Computed values

According to PET-OMat-S+D3(BJ) (machine-learned potential), orthorhombic MgCdZn₄O₆ (Pmm2, #25) (remark: without LO-TO splitting) has a highest optical phonon frequency at Γ of 586 1/cm.

According to HSE06+D3(BJ), rhombohedral SiP (R3̄m, #166) (at p = 1.5 GPa) has a volume of 18.5 A^3/atom. In experiments on SiP (Cmc21) at ambient pressure, the volume is 20.64 Å³/atom (293 K, diffraction).

According to LDA, monoclinic MgMn₃STe₃ (C2, #5) has an enthalpy of formation of -0.11 eV/atom.

According to HSE06, chalcopyrite CuAlSe2 (I-42d) (+0.75% uniaxial strain along [110]) has a volume of 22.0 A^3/atom. In the lab, unstrained CuAlSe2 (I-42d) shows a volume of 21.54 Å³/atom (diffraction).

At the r2SCAN+D3(BJ) level, N2O (Pnma) shows a lowest zone-centre optic mode frequency (negative when imaginary) of 26.38 1/cm.

According to r2SCAN, CdZnPb2As4 (I-4) has a volume of 28.3 A^3/atom.

According to r2SCAN, Ga5N2PSbAs (Cm) has a density of states N(E) averaged over approximately EF ± 0.2 eV of 0.064 states/eV per atom.

At the MACE-MPA-0 (machine-learned potential) level, cubic ScCdNi₄ (F4̄3m, #216) (uniaxial [001] strain of +1%) shows a volume of 13.7 A^3/atom.

At the BEEF-vdW level, SrPd2Ga (R-3m) shows an enthalpy of formation of -0.70 eV/atom.

According to PBEsol, Sr2ScAlO6 (Fm-3m) has a volume of 12.2 A^3/atom.

According to r2SCAN, AgZn2I5 (P1) has a longest I bond length in the first coordination shell of 2.829 Å.

According to PBEsol, tetragonal MgB₂GeN₄ (I4̄2m, #121) has a lowest zone-centre optic mode frequency (negative when imaginary) of 311.7 1/cm, a mean clamped-ion dielectric constant of 5.418, a directionally averaged long-wavelength refractive index of 2.328 and a refractive index difference ne − no of 0.102.